Computed values

At the LAK level, Al3PSb2 in I-4m2 shows an electron effective mass m* of 0.27 mₑ.
At the PBE level, Ir (at 8 gigapascals) shows a cell volume per atom of 14.2 Å³/atom. As measured, Ir (Fm-3m) at ambient pressure has a volume of 14.15 Å³/atom (diffraction).
According to PET-OMAD-S (machine-learned potential), B2 MgAg in Pm-3m has a cell volume per atom of 17.6 Å³/atom. In the lab, it shows a volume of 18.00 Å³/atom (diffraction).
According to PW91, antifluorite Li2Se (at 3 gigapascals) has a harmonic average of the effective mass of holes over crystal directions of 0.564 mₑ.